Simulation summary

| compound | space group | case | functional | remark | result | measured |
|---|---|---|---|---|---|---|
| cesium barium cadmium arsenide Cs2BaCdAs2 | C2 | - | DFT (PBEsol) | doubtful | direction-averaged hole mass mh (harmonic mean) 2.887 m_e | - |
| intermetallic Co3Ga2Al2 | R-3m | - | PET-OMat-S (machine-learned potential) | - | K0 142 GPa | - |
| nickel antimonide Ni3Sb | P6_3/mmc | - | PET-OMat-S (machine-learned potential) | - | volume per atom 12.9 A^3/atom | Ni3Sb (Pmmn): volume 13.02 Å³/atom (diffraction) |
| intermetallic CoRu5Sn6 | C2/m | +1.2% biaxial strain in the (001) plane | DFT (r2SCAN) | - | calculated VBM–CBM gap 0.00 eV | - |
| intermetallic Au9CuAg2 | Cmmm | - | DFT (r2SCAN) | doubtful | unit-cell parameter a 4.018 Å; cell length b 12.33 Å; distance from Cu to its farthest first-shell neighbor 2.856 Å | - |
| ordered Cd0.2Hg0.8Se | I-4 | -1.5% biaxial strain in the (001) plane | N12 | - | ΔE vs. the undeformed cell 1.807 meV/atom; average in-plane normal stress (+ tensile, − compressive) -0.630 GPa | - |
| intermetallic FeCoAl | I4mm | - | SevenNet-0 (machine-learned potential) | doubtful: it relaxed to a cell whose proportions differ from the given one's by over 8% | elastic modulus C44 91.73 GPa; Poisson's ratio (Voigt–Reuss–Hill average) 0.344; speed of sound (longitudinal, polycrystalline) 6.220 km/s; vt (polycrystal) 3.033 km/s; ΘD (elastic) 445.4 K | - |
| V4ZnAlC2 | P-6m2 | - | DFT (PBEsol) | - | volume per atom 11.7 A^3/atom | - |
| BaPbAu2As2 | P-3m1 | +0.8% biaxial strain in the (11-20) plane | DFT (PBEsol) | - | mean density of states in a window of roughly ±0.2 eV centred on EF 0.169 states/eV per atom; ΔE vs. the undeformed cell 0.902 meV/atom; average in-plane normal stress (+ tensile, − compressive) 0.763 GPa | - |
| intermetallic Ti2V3Mo | R-3m | - | HSEsol | - | calculated VBM–CBM gap 0.00 eV | - |
| LaRuSi2 | Cmcm | - | DFT (PBEsol) | - | mean density of states in a window of roughly ±0.2 eV centred on EF 0.461 states/eV per atom; Voigt–Reuss–Hill shear modulus 70.77 GPa; modulus of elasticity (Hill average) 178.2 GPa; Poisson's ratio (Voigt–Reuss–Hill average) 0.259; speed of sound (longitudinal, polycrystalline) 5.747 km/s; vt (polycrystal) 3.279 km/s | - |
| titanium niobium nitride TiNb4N5 | C2/m | - | DFT (PBEsol) | - | mean density of states in a window of roughly ±0.2 eV centred on EF 0.414 states/eV per atom | - |